DFT results

BaSbAsO6 [P-31m] by MACE-MPA-0 (machine-learned potential) -> B_0 90 GPa
scheelite-type ScVO4, uniaxial [110] strain of -0.8% by PET-OMat-S (machine-learned potential) -> cell volume per atom 10.8 Å3/atom [experimental value: unstrained ScVO4 (I41/amd): volume 11.72 Å³/atom (diffraction)]
WSbBi [I4/mmm] by HSE06 -> N(E) within ~0.2 eV of E_F 0.343 states/eV per atom
LaCoC2 [P41] by PET-OMat-S (machine-learned potential) -> heat of formation -0.31 eV/atom
Ti3VS3Se5 [P3m1], at the lattice parameters of Mo3VS3Se5 by rev-vdW-DF2 -> average nearest-neighbour interatomic distance 2.466 Å, mean distance between the titanium site and the 6 closest atoms 2.506 Å
PbSn2ZnS4 [Pmm2] by SevenNet-0 (machine-learned potential) -> heat of formation -0.44 eV/atom
HfNb2Cu [P4/mmm] by PBEsol -> cell volume per atom 17.0 Å3/atom
BiI2 [C2/m] by rev-vdW-DF2 -> calculated minimum direct band gap 0.682 eV
PdNi3Si2 [P-6m2] by r²SCAN -> calculated bandgap 0.00 eV
VNi [P4/nmm] by PET-OMat-S (machine-learned potential) -> cell volume per atom 12.0 Å3/atom
UPAs [P4/nmm] by mBEEF (remark: doubtful) -> cell volume per atom 19.2 Å3/atom
CsKI2O6 [Pm] by GLLB-SC -> directionally averaged hole effective mass (harmonic mean) 0.749 m₀
MgZn5Se2Te4 [P3m1], (0001) in-plane biaxial strain of -2.4% by r²SCAN -> electron effective mass 0.15 m₀
ordered Mo0.5W0.5Ge2 [F222] by PBEsol -> calculated bandgap 0.00 eV
NbS [I41md] by HSE06 (remark: doubtful: it includes the strain energy of another functional's geometry) -> heat of formation -1.07 eV/atom
HfZr2GeO8 [I4/mmm] by MACE-MPA-0 (machine-learned potential) -> heat of formation -2.91 eV/atom
CsPbInCl6 [P312], (0001) in-plane biaxial strain of +1.5%, no out-of-plane cell relaxation by HSE06 -> calculated minimum direct band gap 4.894 eV, strain energy 1.813 meV per atom, average in-plane stress (tensile positive) 0.572 GPa
Au4Zn4Ge [I4/mmm], at the lattice parameters of Au4Ag4Ge by r²SCAN -> average nearest-neighbour interatomic distance 2.850 Å, mean distance between the zinc site and the 12 closest atoms 2.897 Å
Ti2Ag3 [I4/mmm] by HSE06 -> cell volume per atom 17.4 Å3/atom
AgTlMnTe2 [F222], 2 GPa by TASK -> net spin moment 0.00 μB/atom
CeZnIn [P63/mmc], +2.25% biaxial strain in the (11-20) plane, other dimensions held by PBEsol -> net spin moment 0.30 μB/atom
ordered In0.5Al0.5As [P3m1], (11-20) in-plane biaxial strain of -1% by r²SCAN -> frequency of the lowest Γ-point optical mode (negative values denote imaginary frequencies) 55.66 cm^-1
TaZnAl2 [P4/mmm] by SevenNet-l3i5 (machine-learned potential) -> polycrystalline shear modulus in the Voigt-Reuss-Hill approximation 38.09 GPa, Young's modulus (Voigt–Reuss–Hill average) 103.7 GPa, structural energy difference relative to the I4/mmm form -32.84 meV per atom, Poisson's ratio (Hill) 0.362, polycrystalline longitudinal sound velocity 4.682 km/s, transverse elastic wave velocity in the polycrystal 2.180 km/s
SrMg2Ni [Cmcm] by r²SCAN -> heat of formation -0.06 eV/atom
CaBiO2Br [C2/m] by PBEsol -> heat of formation -1.90 eV/atom
cubic perovskite BaVO3, uniaxial [111] strain of -3% by LAK -> N(E) within ~0.2 eV of E_F 0.290 states/eV per atom, spin polarization near the Fermi level 99.65 %
Co4Ga3Pb [R-3m] by r²SCAN -> second-order elastic constant C33 138.0 GPa, second-order elastic constant C44 33.68 GPa, Poisson's ratio (Hill) 0.355, polycrystalline longitudinal sound velocity 4.391 km/s, transverse elastic wave velocity in the polycrystal 2.081 km/s, θ_D from the mean sound velocity 294.3 K
beta-Y2NCl3 [C2/m], -1.2% uniaxial strain along [010] by r²SCAN -> directionally averaged hole effective mass (harmonic mean) 2.582 m₀, strain energy 0.995 meV per atom, σ (uniaxial, tension positive) -1.103 GPa
SnHgZn2S4 [I-42m] by r²SCAN -> cell volume per atom 24.1 Å3/atom
BaSr3O3 [Imm2] by PBEsol (remark: doubtful: the gap is so narrow that the bands may be inverted) -> electron effective mass 0.25 m₀
C8H6N2O2Te4 [P-1], +3% biaxial strain in the (010) plane by r2SCAN+D3(BJ)+SOC (remark: doubtful: the gap is so narrow that the bands may be crossed or inverted) -> calculated minimum direct band gap 0.266 eV
Na2PdS2 [Cmc21] by PET-OMat-S (machine-learned potential) -> frequency of the lowest Γ-point optical mode (negative values denote imaginary frequencies) 31.65 cm^-1